First-principles data

Measurements on FeB (orthorhombic, Pnma) find a density of 6.73 g/cm³ (theoretical density). Calculations on FeB (space group P-6m2) with r²SCAN yield a length of lattice vector a of 2.632 Å, a c-axis lattice parameter of 2.674 Å, a ρ_calc of 6.902 g/cm³, an average nearest-neighbour interatomic distance of 2.024 Å, a d_min(Fe–first shell) of 2.024 Å and a maximum first-shell Fe–neighbour separation r_max of 2.024 Å.
In experiments on Sr2Si (Pnma), the formation enthalpy is -119.1 kJ/mol, or -0.4115 eV/atom (powder, 298 K, Knudsen effusion mass spectrometry and weight loss). With LDA, we obtain for cubic Sr2Si (space group Fm-3m) a ΔEf of -0.38 eV per atom.
With GGA-PBEsol, we obtain for BaSiSe₃ (space group C2/m, #12) (remark: doubtful) a conduction-band effective mass of 0.71 m_e.
Calculations on La4CSeS2 (space group P2/m) with HSE (remark: doubtful: it includes the strain energy of another functional's geometry) yield a ΔEf of -1.78 eV per atom.
With r²SCAN, we obtain for V₃Co₆ZnGa₂ (space group Immm, #71) a DOS within ~0.4 eV of EF of 0.463 states/eV per atom, an electron spin polarization in an energy window around EF of 59.69 %, an ω_max(Γ) of the simulation cell of 290.7 cm-1, a maximum site-projected spin moment of 1.046 Bohr magnetons and a formation energy referenced to the Fm3̄m phases of VCo₂Ga and VCo₂Zn of -0.810 meV per atom.
Calculations on BeLiVO₄ (space group I4̄, #82) (biaxially strained by +2.25% in the (100) plane) with MN15-L yield a calculated Eg (direct) of 4.541 eV.
With GGA-PBEsol, we obtain for SrZn₂F₆ (space group C2/m, #12) (biaxially strained by +1.2% in the (001) plane) (remark: without LO-TO splitting) a highest phonon wavenumber at q = 0 (without LO–TO splitting) of 458 cm-1.
With r2SCAN+rVV10, we obtain for SnZnTe₂ (space group P3m1, #156) a lowest Γ-point phonon frequency excluding acoustic modes (imaginary reported as negative) of 17.37 cm-1.
With r2SCAN-L, we obtain for ZrNi₂Si₂ (space group I4/mmm, #139) (external pressure of 10 GPa) a DOS within ~0.2 eV of EF of 0.581 states/eV per atom.
Calculations on SrCa5P3At3 (space group Cm) (at 6 GPa) with GGA-PBEsol yield a static k value of 11.5.
Calculations on MnCoRuSn (space group Pmmm, #47) with HSE yield a cell volume per atom of 15.0 Å3/atom.
Calculations on Mg2Pb2SSe3 (space group P3m1) with PET-OMat-S+D3(BJ) (machine-learned potential) yield a cell volume per atom of 31.0 Å3/atom.